Calculated properties

* ZnGaPS [Pmm2]: AFQMC on cohesion (with the RPA's size correction) cohesive energy by AFQMC 3.379 eV per atom, share of the cohesive energy that comes from correlation 44 %
* (1 1 0) Au8 Rh1 surface [I4/mmm]: DFT-r2SCAN work function 5.14 eV
* (2 2 -1) As1 P1 Sn1 Zn1 surface [Cc]: r²SCAN+rVV10 surface energy 0.97 J/m2
* double perovskite Cs2NaScF6: AFQMC on cohesion (with the RPA's size correction) cohesive energy by AFQMC 4.79 eV per atom, share of the cohesive energy that comes from correlation 27 %
* Ir1 Si1 Ta1 [Pnma]: DFT-r2SCAN formation energy -0.88 eV/atom
* chalcopyrite LiInTe2 [I-42d]: AFQMC on cohesion (against r²SCAN+rVV10) correction by AFQMC to the cohesive energy -0.06 eV per atom
* Sn4Te3Se [P2/c]: r²SCAN+rVV10 volume 30.4 Å³/atom
* C7H7N2SBr [C2/c]: G₀W₀@r²SCAN calculated excess of the least direct gap over the band gap by G0W0, before the exciton 0.10 eV
* B2 Be3 Mn2 [C2/m]: DFT-r2SCAN density 4.69 g/cm³, energy above competing phases -9 meV/atom, cohesive energy 4.62 eV/atom, states at Fermi level 0.27 per eV per atom
* Al1 O9 V3 [C2/c]: r²SCAN+U magnetic moment 0.00 μB/atom
* (10-10) La1 O11 Ta3 Zr1 surface [P6_322]: DFT-r2SCAN surface energy 1.08 J/m2
* Cs3ScF6 [P21/c], no spin: r²SCAN+rVV10 shear modulus 7.3 GPa, Young's modulus 20.5 GPa
* monoclinic Cu2GeS3 [Cc]: r²SCANh calculated least direct gap 1.16 eV, density 4.48 g/cm³, energy above competing phases -8 meV/atom [observed: band gap 1.59 eV (exciton photoluminescence), density 4.36 g/cm³]
* TiTaMo [I4mm]: DFT-r2SCAN density 10.75 g/cm³, energy above competing phases 65 meV/atom, cohesive energy 6.16 eV/atom, states at Fermi level 1.36 per eV per atom
* trifluorochlorosilane [Cmc2_1]: evGW0 from r²SCAN least direct gap by evGW0 11.46 eV
* Cl6 Pa1 Sr1 [R-3]: DFT-HSE06 calculated least direct gap 3.38 eV